Simulation summary

crystal, space group, system, method, remark, net magnetic moment μ [μ_B/atom], experiment
Sc2TiLaO6, R3, -, r2SCAN, -, 0.1, -
CsNpAgS3, "Cmcm, No. 63", under biaxial strain of +1.2% in the (001) plane, LDA+SOC, -, 0.4, -
Mn2FePtNi4Pd4, "P1, No. 1", -, HSE06, -, 1.4, -
VCo2Ga, "P4/mmm, No. 123", "33% unlike-species pairs, P4/mmm ordering", PBEsol, -, 0.5, "VCo2Ga (L2_1 cubic full Heusler, Fm-3m): saturation moment per atom 0.4825 μB (0 K, vibrating sample magnetometry)"
C10H12Br2CuN4O2, "P-1, No. 2", under an applied pressure of 1 GPa, rVV10, -, 0.0, -
C32H22CuN8O4S4, "P1, No. 1", under an applied pressure of 2 GPa, HSE06+D3(BJ), doubtful: the cell isn't fully relaxed, 0.0, -
Ta5VCo10, "Immm, No. 71", under biaxial strain of +3% in the (001) plane, PBEsol, -, 0.1, -
ScMnCl5, C2/c, spins parallel, LDA+U, doubtful: it relaxed to a cell whose proportions differ from the given one's by over 8%, 0.7, -
Fe6AlGe2, P-62m, -, r2SCAN, -, 1.7, -
CrCu4, "I4/m, No. 87", -, r2SCAN, -, 0.7, -
Cr2Se2ClI, "Pmm2, No. 25", under biaxial strain of +3% in the (001) plane, LDA+U, -, 1.0, -
Co2PtPd, "Pmmm, No. 47", -, PBEsol, -, 1.1, -
Pd3Pt2Ni3, "R3m, No. 160", ferromagnetic order, LDA, -, 0.4, -
Ba2AgNiSb2, "P-6m2, No. 187", -, HSE06, -, 0.0, -
Mn2CuAl5, Amm2, -, LDA, -, 0.5, -
FeMn2PtNi4, Pmmm, -, r2SCAN, not the ground state, 1.7, -